Within LDA, Mn2AuPdNi4 (Pmmm) is found to have a net spin moment of 1.15 Bohr magnetons per atom.
Within GGA-PBEsol, FePtPd6 (P4/mmm) is found to have a net spin moment of 0.62 Bohr magnetons per atom.
Within PBE+D3(BJ), Hf3V2Te10 (P-3m1) is found to have a net spin moment of 0.17 Bohr magnetons per atom.
Hf2ZrV (Imm2) (-0.5% biaxial strain in the (001) plane) was studied in GGA-PBEsol, where its net spin moment equals 0.41 Bohr magnetons per atom.
When unstrained Fe5Co4Ni (alloy, Im-3m) is measured, the saturation moment per atom is 2.126 μB (300 K, VSM saturation at room temperature). Within RPBE, Fe5Co4Ni (Cmmm) (+1.6% biaxial strain in the (001) plane) is found to have a net spin moment of 2.15 Bohr magnetons per atom.
Within AM05, TiSi2 (titanium disilicide) (Fm-3m) is found to have a net spin moment of 0.00 Bohr magnetons per atom.
Mn2PBr (P3m1) was studied in LDA (VWN), where its net spin moment equals 0.05 Bohr magnetons per atom.
CoRu2 (Fm-3m) (on the lattice of CoCu2) was studied in r²SCAN, where its net spin moment equals 0.66 Bohr magnetons per atom.